compound, space group, system, method, remark, result, experiment
Li6PO5Br, "F-43m, #216", +0.5% biaxial strain in the (001) plane, HSE06, -, calculated energy gap 7.05 eV, -
CdHg2S2Se, "Cmc21, #36", at 3 GPa, Stillinger-Weber (force field), -, atomic volume 24.8 Å3/atom, -
PuIn2, "Fd-3m, #227", -, LDA, -, compression modulus 72 GPa, -
Sc2Si4O11, "P-1, #2", -0.8% uniaxial strain along [100], r²SCAN+D3(BJ), -, maximum first-shell bond length around scandium 2.085 Å; average transverse strain 0.238 %, -
C5FeO5, "C2/c, #15", at 1 GPa, HSE06+D3, -, lattice parameter along the a axis 11.42 Å; b-axis length 6.573 Å; unit cell dimension c 9.013 Å; crystallographic density Dx 2.025 g/cm3; average nearest-neighbor distance 1.201 Å; shortest Fe–neighbor distance in the first coordination shell 1.778 Å, "C5FeO5 (C2/c): a = 11.71, b = 6.8, c = 9.28 Å (X-ray diffraction, on the paper's own axes)"
SrAgAl3Ga3, "P4mm, #99", -0.5% biaxial strain in the (100) plane, HSE06, -, calculated energy gap 0.00 eV, -
Sc6TeS4, "C2/m, #12", -, r²SCAN+rVV10, -, enthalpy of formation -1.83 eV per atom, -
Fe2PtPdNi2, P4/mmm, -, SCAN, -, net magnetization 1.38 Bohr magnetons per atom, -
ordered Hf0.5Ti0.5GeO4, "I-4, #82", -, PBEsol, -, atomic volume 9.8 Å3/atom, -
Fe5Al3, Cmmm, -, PBEsol, -, atomic volume 11.1 Å3/atom, -
FeCoPt2Ni2, "P-6m2, #187", at 6 GPa, MS-PBEl, -, calculated energy gap 0.00 eV, -
ordered Ba0.5Sr0.5TeO4, "P-3m1, #164", -, HSE06, doubtful, hole eff. mass (directional harmonic avg.) 4.137 m_0, -